Calculated properties

According to PBEsol, LiTi2O4 (Imm2) has a V/N of 9.8 Å3/atom. When LiTi2O4 (Fd-3m) is measured, the volume is 10.55 Å³/atom (diffraction). At the MEAM (force field) level, L11 PtCo shows a V/N of 13.6 Å3/atom. In the lab, PtCo (P4/mmm) shows a volume of 13.34 Å³/atom (diffraction). At the rev-vdW-DF2 level, Ge8S4TeSe3 (Cm) shows a V/N of 22.8 Å3/atom. According to PET-OMat-S (machine-learned potential), ZnCd4SSe2Te2 (Cm) has a V/N of 30.0 Å3/atom. At the PET-OMAD-S (machine-learned potential) level, GaAlS3 (Cm) shows a V/N of 18.8 Å3/atom. At the PBEsol level, Sc2YAlSi4O14 (C2) shows a V/N of 11.4 Å3/atom. According to PW91, RbK2AuO (P4/mmm) has a V/N of 31.5 Å3/atom. According to rev-vdW-DF2, Ge2SSe (Pmc2_1) has a V/N of 22.2 Å3/atom. According to PET-OMat-S (machine-learned potential), AlBP2 (P-4m2) has a V/N of 16.0 Å3/atom. According to PET-OMat-S+D3(BJ) (machine-learned potential), Al2Ga4Se3S3 (Cm) has a V/N of 23.0 Å3/atom. According to rSCAN, ZnInGaTe4 (I-4) has a V/N of 32.2 Å3/atom. According to PET-OMat-S (machine-learned potential), corundum V2O3 (remark: doubtful: it relaxed to a cell whose proportions differ from the given one's by over 8%) has a V/N of 10.7 Å3/atom. When it is measured, the volume is 9.91 Å³/atom (diffraction).